First-principles data

RbCsY2Se4 [P-6m2] was studied in LDA (VWN), where its mh* (harmonic average over directions) equals 0.542 m_e. Within SevenNet-l3i5 (machine-learned potential), Ti2TaNbN4 [P3m1] is found to have a G_Hill of 36.22 GPa, a VRH Young's modulus of 102.7 GPa, an elastic stiffness constant C11 of 248.1 GPa, an elastic stiffness constant C12 of 160.4 GPa, an elastic stiffness constant C13 of 198.4 GPa and an elastic stiffness constant C33 of 260.0 GPa. Hf3Pt2SSe9 [P3m1] was studied in rVV10, where its elastic stiffness constant C44 equals 12.96 GPa and its νH equals 0.242. Within DFT (PBEsol), AuCu3Zn4 [P4/mmm, No. 123] (under +4.5% shear between [100] and [001]) is found to have a density of states N(E) averaged over approximately EF ± 0.2 eV of 0.256 states/eV per atom, an energy relative to the unstrained structure of 7.505 meV/atom and a stress in shear of 3.873 GPa. Cu2CaGeTe4 [I-42m] (-2.4% biaxial strain in the (100) plane) was studied in HSE06 hybrid DFT, where its lattice parameter c equals 11.11 angstrom, its crystal density equals 5.177 g/cm3, its average nearest-neighbor distance equals 2.656 angstrom, its distance from germanium to the closest atom in its first coordination shell equals 2.586 angstrom, its d_max from Ge to its first coordination shell equals 2.586 angstrom and its strain perpendicular to the (100) plane equals 3.049 %. Al2N4SnZn [I-42m, No. 121] was studied in BEEF-vdW (remark: without LO-TO splitting), where its highest-frequency Γ mode without LO–TO splitting equals 648 1/cm. Bi2CuO6Ru [R3, No. 146] was studied in r2SCAN meta-GGA (remark: not the ground state; doubtful: this method may have relaxed the cell to another structure than the given one), where its formation energy equals -1.08 eV/atom. LaCdGa2Al [I-4m2] was studied in BEEF-vdW, where its cell volume per atom equals 22.1 Å^3/atom. Within HSE06 hybrid DFT, BiO4Ta [Pnc2, No. 30] is found to have a calculated bandgap energy of 4.48 eV. Experiment gives BiO4Ta (phase not stated) a band gap of 2.7 eV. omega-Ti (under uniaxial strain of -0.75% in the [0001] direction) was studied in HSE06 hybrid DFT, where its density of states N(E) averaged over approximately EF ± 0.2 eV equals 0.397 states/eV per atom, its avg. Fermi velocity vF equals 2.157 10⁵ m/s, its energy relative to the unstrained structure equals 0.766 meV/atom and its uniaxial tensile stress (negative in compression) equals -2.299 GPa. NbSi2 [Cmcm, No. 63] was studied in r2SCAN+D3(BJ), where its cell volume per atom equals 14.7 Å^3/atom. As measured, NbSi2 (P6222) has a volume of 14.60 Å³/atom (diffraction). Within DFT (PBEsol), Cu2O6SiSn [Pmm2, No. 25] (remark: not the ground state; doubtful: it includes the strain energy of another functional's geometry) is found to have a formation energy of -1.37 eV/atom.